Simulation summary

- Fe3GaSi2 (P6/mmm, no. 191): GGA-PBEsol S-wave velocity of the polycrystalline material 4.098 km s⁻¹, Debye temperature from elastic constants 575.5 K
- Ge9Sn5 (R3m, no. 160): HSE computed band gap Eg 0.00 eV
- MgScTi (P4/nmm, no. 129): GGA-PBEsol formation energy from the elements 0.02 eV/atom
- Sc3TiRh2 (P4mm, no. 99): GGA-PBEsol volume per atom 17.8 A^3/atom
- manganese selenide (I-4m2, no. 119): LAK volume per atom 26.2 A^3/atom; vs expt.: MnSe (P63mc): volume 24.70 Å³/atom (diffraction)
- zinc-blende indium antimonide, under biaxial strain of +2% in the (001) plane: PET-OMAD-S+D3(BJ) (machine-learned potential) Tr(κL)/3 at 300 K 11.87 W/(m K), basal-plane (⊥ c) lattice thermal conductivity at T = 300 K 11.96 W/(m K), κph ∥ c at 300 K 11.69 W/(m K), average κL at 300 K (isotopically pure) 11.94 W/(m K); vs expt.: InSb (F-43m): thermal conductivity 18 W/(m K) (1e+17 carriers per cm³, 273 K, n-type); unstrained InSb (cubic, F-43m): thermal conductivity 0.17 W/(cm K) (300 K); unstrained InSb (zincblende, F-43m): thermal conductivity 18 W/(m K) (298 K)
- RuPtP (F-43m): BLYP lowest optical-branch frequency at the BZ center (negative for an imaginary mode) 181.6 cm-1
- TiPd2O6 (P-31m, no. 162): RPA@r2SCAN formation energy from the elements -1.24 eV/atom
- LaHS2 (P21/m), -1% uniaxial strain along [100]: PET-MAD-S 1.6 (machine-learned potential) E(ε) − E(0) 0.368 meV atom⁻¹, σ (uniaxial, tension positive) -0.559 GPa
- In6P5As (C222, no. 21): PET-MAD-S 1.6 (machine-learned potential) isotropic shear modulus μ (Hill approximation) 28.68 GPa, aggregate Young's modulus Y (VRH) 74.69 GPa, ν (Hill average) 0.302, estimated Vickers hardness (empirical correlation) 4.331 GPa, longitudinal wave velocity of the polycrystalline aggregate 4.562 km s⁻¹, S-wave velocity of the polycrystalline material 2.429 km s⁻¹
- BaCaCu2Si2 (P-3m1, no. 164): r²SCAN ab-plane electron-phonon resistivity at 300 K 16.63 μΩ cm, phonon-limited resistivity along the c axis at 300 K 75.90 μΩ cm, electron-phonon coupling constant λ 0.396, mean free path of electrons at 300 K 6.021 nm
- SrIn4Bi2 (C2/m, no. 12), lattice fixed to that of BaIn4Bi2: r²SCAN electronic density of states near the Fermi level (within about 0.2 eV) 0.501 states/eV per atom
- CoRh3S8 (R-3m, no. 166): rVV10 electronic density of states near the Fermi level (within about 0.4 eV) 0.942 states/eV per atom, C11 106.5 GPa, C12 68.14 GPa, C13 23.92 GPa, C33 80.04 GPa, C44 -9.61 GPa
- La3YO8 (Cm, no. 8): GGA-PBEsol electron effective mass 1.32 m_e
- Cs2CaBrClI2 (Immm, no. 71): HISS+SOC computed band gap Eg 5.35 eV
- HfSTe (R-3m, no. 166): rVV10 (remark: without LO-TO splitting) ω_max(Γ) 284 cm-1